Simulation summary

Within r2SCAN+U, Mg2Cr2VO2(PO4)3 in P1 is found to have a bulk modulus K of 147 GPa.
Rb₂HfO₃ in P2₁ was studied in r2SCAN0, where its net magnetic moment μ equals 0.00 μB per atom.
La₄NdRu₄As₂P₂O₆ in I4/mmm (spin-orbit: if heavy) was studied in phonons alone in r2SCAN, at 300 K, where its resistivity due to phonon scattering at 300 K, calculated with the r2SCAN functional and any correction for spin-orbit interaction equals 32.90 μΩ cm and its electronic mean free path ℓ at T = 300 K from r²SCAN, with any spin–orbit coupling correction included equals 10.2 nm.
Within an independent-particle absorption spectrum (r2SCAN+rVV10, shifted to HSE06's gap), Zn₂SnS₂Cl₄ in P4̄m2 is found to have a calculated energy of the absorption threshold above the fundamental gap of 0.26 eV, an optical birefringence at 589 nm of 0.007 and a refractive index at a wavelength of 589 nm of 2.06.
Within HSE06, BaPdP in P21/c is found to have a calculated energy gap of 0.50 eV.
Within r2SCAN, Cu₂InAlSe₄ in I4̄ is found to have a formation energy from the elements of -0.65 eV/atom.
RhTa9O24 in P1 was studied in r2SCAN+rVV10, where its volume per atom equals 11.7 A^3/atom.
LiSnBi3 in R-3m was studied in r2SCAN+rVV10, where its elastic shear modulus equals 20 GPa and its modulus of elasticity equals 50 GPa.
a BaAlON(101) slab in Pbca was studied in r2SCAN+rVV10 (remark: perhaps lowered by a distortion), where its surface energy per unit area equals 1.06 J/m^2.
Within rev-vdW-DF2, PtPS in Pbcn is found to have a formation energy from the elements of -0.53 eV/atom.
Within r2SCAN+U, rhombohedral BiFeO₃ (remark: without LO-TO splitting) is found to have a top zone-centre optical mode of 654 cm^-1. As measured, it has a highest zone-centre phonon of 598.84 cm⁻¹ (R3c, E mode, highest Raman-active mode).
Within r2SCAN+U, VO(PO₄) in C2 is found to have a formation energy from the elements of -2.37 eV/atom. Measurements on VO(PO4) (phase not stated) find a formation enthalpy of -1658.5 kJ/mol (298 K).
Within r2SCAN+rVV10, Ba₂SnO₂S₂ in I4/mmm is found to have a splitting between the lowest and next conduction bands at the conduction band minimum of 2.98 eV, a minimum energy spacing between the highest and second-highest valence bands near the band edge of 0.00 eV, a minimum eigenvalue of the hole effective-mass tensor of 0.77 mₑ, a largest principal effective mass of holes of 4.00 mₑ, a magnitude of the exchange splitting of the valence band edge of 0.00 eV and a separation ΔE between the top valence band and the next lower band at the hole band edge of 0.00 eV.
Within r2SCAN, an ordered Sn₀.₂₅Ge₀.₂₅Si₀.₅(001) slab in I2₁2₁2₁ is found to have a surface energy per unit area of 1.10 J/m^2.
AlO(OH) in R3m was studied in r2SCAN, where its crystallographic density D_x equals 3.16 g/cm^3, its energy above the convex hull of competing phases equals 22 meV per atom and its energy of cohesion equals 5.38 eV/atom. Experimentally, AlO(OH) (orthorhombic) has a density of 3.44 g/cm³.
Within Boltzmann equation in PET-OMat, on a structure that the potential relaxed and DFT didn't, MgNiO₂ in P4/mmm (temperature: 300) is found to have a mean phonon thermal conductivity κ_ph at 300 K from the Peierls-Boltzmann equation with a learned interatomic potential of 23.32 W/(m·K), a phonon thermal conductivity in the direction of highest conductivity at 300 K from Boltzmann transport calculations with an ML potential of 23.87 W/(m·K), a lattice contribution to the thermal conductivity at 300 K, minimized over direction (Boltzmann equation, ML interatomic potential) of 22.22 W/(m·K), a ratio of maximum to minimum directional lattice thermal conductivity at 300 K from the Boltzmann transport equation with a machine learning interatomic potential of 1.07, a κ_L,avg (300 K, isotopically pure, BTE, MLIP) of 24.08 W/(m·K) and a mean frequency-normalised phonon linewidth at 300 K from MLIP-based Boltzmann transport of 1.46 %.
RbLaIn₄I₈ in P1 was studied in a fit to the RPA's screening (on r2SCAN's bands), where its inverse screening length μ equals 1.13 Å⁻¹.
Within r2SCAN+U, a NaBi₂NbO₆(100) slab in Pa3̄ is found to have a surface energy per unit area of 0.67 J/m^2.
Within r2SCAN+rVV10, CuBe₄N₃ in R3̄m is found to have a crystallographic density D_x of 3.84 g/cm^3, an energy above the convex hull of competing phases of 102 meV per atom and an energy of cohesion of 5.21 eV/atom.
GaN in I432 was studied in r2SCAN, where its net magnetic moment μ equals 0.00 μB per atom.
V₂O₅ in Pmmn was studied in HSE06, where its calculated minimum vertical gap between the valence and conduction bands equals 4.07 eV, its crystallographic density D_x equals 3.12 g/cm^3 and its energy above the convex hull of competing phases equals -34 meV per atom. As measured, it has a smallest direct gap of 2.3 eV (powder, diffuse reflectance) and a density of 3.35 g/cm³ (orthorhombic).
Within r2SCAN, MnCoRhSi in F-43m is found to have a volume per atom of 12.2 A^3/atom.
Within r2SCAN, from the Fermi surface, ScZr₅Ni₃ in Fmmm is found to have an average plasma frequency of 2.27 eV.
Zn₂Pt₂HfO₈ in Pnnm was studied in r2SCAN, where its volume per atom equals 11.4 A^3/atom.
Within HSE06, ordered In₀.₂Al₀.₈N in Cmc2₁ is found to have a formation energy from the elements of -1.17 eV/atom.
Ni6O7 in P-1 was studied in r2SCAN+U, where its crystallographic density D_x equals 6.22 g/cm^3 and its energy above the convex hull of competing phases equals 56 meV per atom.
Within r2SCAN, Hf₆Al₇ in R3̄m is found to have a volume per atom of 18.1 A^3/atom.
Within HSE06, NbP2S8 in P-4n2 is found to have a formation energy from the elements of -0.53 eV/atom.
LaNb₃S₆ in P6₃22 was studied in r2SCAN+rVV10, where its crystallographic density D_x equals 4.76 g/cm^3, its energy above the convex hull of competing phases equals 13 meV per atom and its energy of cohesion equals 5.97 eV/atom.
Within HSE06, ordered Ga₀.₂Al₀.₈P in Imm2 is found to have a calculated minimum vertical gap between the valence and conduction bands of 2.31 eV, a calculated band gap with SOC of 2.25 eV, a crystallographic density D_x of 2.69 g/cm^3 and an energy above the convex hull of competing phases of 2 meV per atom.
Within DD-RSH-CAM with spin-orbit coupling, KSbS2 in C2/c is found to have a calculated energy gap of 2.64 eV. As measured, it has a band gap of 1.67 eV (polycrystal, 300 K, database entry flagged as not calculated).
MgBe₃Te₄ in I4̄2m (temperature: 300) was studied in r2SCAN, where its highest principal lattice thermal conductivity (LTC) at 300 K from an r2SCAN phonon BTE calculation equals 19.62 W/(m·K), its mean κ_lat at 300 K with no phonon–isotope scattering (r2SCAN phonon BTE) equals 21.82 W/(m·K), its r2SCAN BTE 4ph share of heat-carrying phonon scattering at T = 300 K equals 8.2 %, its Λ_50 at 300 K (phonon BTE, r2SCAN) equals 115.8 nm, its a-axis lattice thermal conductivity at 300 K (r2SCAN, phonon BTE) equals 19.62 W/(m·K) and its r2SCAN lattice thermal conductivity κ_L in the b direction at 300 K from the phonon Boltzmann equation equals 19.62 W/(m·K).